Simulation summary

Compound & Space group & System & Theory & Remark & Result & experiment \\
\hline
CoGeSi & F$\bar{4}$3m & - & DFT (r2SCAN) & - & net moment 0.00 μB per atom & - \\
La$_{4}$MnOS$_{6}$ (11$\bar{2}$2) & P6$_{3}$mc & - & DFT (r2SCAN) & - & surface energy 0.76 J/m² & - \\
HgSn$_{2}$As$_{2}$ (10$\bar{1}$1) & R$\bar{3}$m & - & r2SCAN+rVV10 & perhaps lowered by a distortion & surface energy 0.50 J/m² & - \\
spinel CuIn$_{5}$S$_{8}$ & - & - & DFT (r2SCAN) & - & bulk modulus 76 GPa & - \\
Ti2AlN & P63/mmc & - & G₀W₀@r2SCAN & - & lifetime of electrons at 2 eV by G0W0 5.3 fs; inelastic mean free path of electrons at 2 eV by G0W0 1.4 nm; inelastic mean free path of electrons at 5 eV by G0W0 0.5 nm; lifetime of holes at 2 eV by G0W0 5.3 fs; inelastic mean free path of holes at 2 eV by G0W0 1.81 nm & - \\
MgAl$_{2}$Te$_{4}$ & I$\bar{4}$ & - & DFT (r2SCAN) & - & lattice thermal conductivity along a at 300 K by the Boltzmann equation in r2SCAN 4.92 W/(m K); lattice thermal conductivity along b at 300 K by the Boltzmann equation in r2SCAN 4.92 W/(m K); lattice thermal conductivity along c at 300 K by the Boltzmann equation in r2SCAN 6.53 W/(m K); free path beyond which half of the heat is carried at 300 K by the Boltzmann equation in r2SCAN 82.2 nm; mean lattice thermal conductivity with one isotope of each element at 300 K by the Boltzmann equation in r2SCAN 5.64 W/(m K); share of the heat-carrying phonons' scattering that is by four-phonon collisions at 300 K by the Boltzmann equation in r2SCAN 8.8 % & - \\
As$_{6}$O$_{6}$S$_{2}$ & P$\bar{1}$ & - & DFT (r2SCAN) & - & energy of formation -0.80 eV per atom & - \\
arsenic(V) oxide (As$_{2}$O$_{5}$) & P4$_{1}$2$_{1}$2 & - & r2SCAN+rVV10 & - & volume 12.1 Å³ per atom & As2O5 (P212121): volume 12.07 Å³/atom (diffraction) \\
ZrSn$_{2}$Se$_{4}$ & Pbam & - & r2SCAN+rVV10 & - & calculated band gap 0.70 eV & - \\
YSc$_{2}$Te (1 3 0) & Cmcm & - & r2SCAN+rVV10 & - & surface energy 1.15 J/m² & - \\
chalcopyrite ZnGeSb2 & I-42d & (001) surface & DFT (PBEsol) & - & surface energy 0.61 J/m² & - \\
orthorhombic perovskite TbRhO$_{3}$ & - & - & r2SCAN+rVV10 & 4f moments left out & net moment 0.00 μB per atom & - \\
RbAlTi$_{3}$O$_{8}$ & Cm & - & r2SCAN with the gap of HSE06, with independent particles & - & highest principal long-wave refractive index 2.20; energy of the single oscillator that stands for its dispersion 7.7 eV & - \\
YMn2B6 & Immm & - & DFT (r2SCAN) & - & shear modulus 179 GPa; Young's modulus 416 GPa & - \\
BaAgBiSe3 & P21/m & - & hybrid DFT (HSE06) & - & volume 29.2 Å³ per atom & - \\
LuFe4P2 & P42/mnm & - & DFT (PBEsol) & - & density 9.16 g/cm³; energy above competing phases -8 meV/atom; states at Fermi level 0.90 per eV per atom & - \\
Zr$_{2}$CBi (0001) & P6$_{3}$/mmc & - & DFT (r2SCAN) & - & surface energy 1.06 J/m² & - \\
Zr3Al3C & Fd-3m & (331) surface & DFT (r2SCAN) & - & surface energy 1.93 J/m² & - \\
Ir3Si5 & P21/c & - & DFT (r2SCAN) & - & free path beyond which half of the heat is carried at 300 K by the Boltzmann equation in r2SCAN 125.8 nm; share of the heat-carrying phonons' scattering that is by four-phonon collisions at 300 K by the Boltzmann equation in r2SCAN 1.7 % & - \\
ScTiB$_{4}$ & P6/mmm & - & DFT (r2SCAN) & - & volume 9.2 Å³ per atom & - \\
NdCu3S3 & P-31m & - & hybrid DFT (HSE06) & - & energy of formation -1.04 eV per atom & - \\
perovskite strontium cerate & - & - & hybrid DFT (HSE06) & - & calculated band gap 4.22 eV & - \\
ZnBeSi$_{2}$N$_{4}$ & Pc & temperature: 300 & DFT (r2SCAN) & - & lattice thermal conductivity in its best direction at 300 K by the Boltzmann equation in r2SCAN 40.09 W/(m K); mean lattice thermal conductivity with one isotope of each element at 300 K by the Boltzmann equation in r2SCAN 38.56 W/(m K); share of the heat-carrying phonons' scattering that is by four-phonon collisions at 300 K by the Boltzmann equation in r2SCAN 2.0 %; free path beyond which half of the heat is carried at 300 K by the Boltzmann equation in r2SCAN 278.3 nm; lattice thermal conductivity along a at 300 K by the Boltzmann equation in r2SCAN 34.45 W/(m K); lattice thermal conductivity along b at 300 K by the Boltzmann equation in r2SCAN 36.39 W/(m K) & - \\
barium triselenide (BaSe$_{3}$) & P$\bar{4}$2$_{1}$m & - & at 0 K, r2SCAN & - & largest clamped Pockels coefficient r 1.09 pm/V; largest clamped n³r over the permittivity along the field 1.62 pm/V; clamped n³r in the best direction 20.3 pm/V & - \\